- Al3As2Sb (space group I-4m2), +2% biaxial strain in the (001) plane: r2SCAN meta-GGA (remark: without LO-TO splitting) highest phonon wavenumber at q = 0 (without LO–TO splitting) 362 1/cm
- SnSi5C6 (space group C2, monoclinic): SevenNet-0 (machine-learned potential) (remark: without LO-TO splitting) highest phonon wavenumber at q = 0 (without LO–TO splitting) 831 1/cm
- TiZrS4 (space group P-3m1, trigonal), biaxial ε∥ = -2.4%, (0001) plane: PBE+D3(BJ) (remark: without LO-TO splitting) highest phonon wavenumber at q = 0 (without LO–TO splitting) 386 1/cm
- anatase titanium(IV) oxide, biaxial ε∥ = -2%, (001) plane: r2SCAN+D3(BJ) (remark: without LO-TO splitting) highest phonon wavenumber at q = 0 (without LO–TO splitting) 684 1/cm [measured: unstrained TiO2 (anatase, I41/amd): highest zone-centre phonon 639 cm⁻¹ (powder, Raman)]
- Si3Ge5 (space group P-43m, cubic): DFT (PBE) (remark: without LO-TO splitting) highest phonon wavenumber at q = 0 (without LO–TO splitting) 390 1/cm
- SbAlPAs (space group Pmm2, orthorhombic): PET-OMat-S (machine-learned potential) (remark: without LO-TO splitting) highest phonon wavenumber at q = 0 (without LO–TO splitting) 358 1/cm
- Zn2MgCd3O6 (space group P31m, trigonal), uniaxially strained by -0.5% along [11-20]: DFT (PBEsol) (remark: without LO-TO splitting) highest phonon wavenumber at q = 0 (without LO–TO splitting) 543 1/cm
- NaAgB2Se4 (space group I422): PET-OMAD-S (machine-learned potential) (remark: without LO-TO splitting) highest phonon wavenumber at q = 0 (without LO–TO splitting) 676 1/cm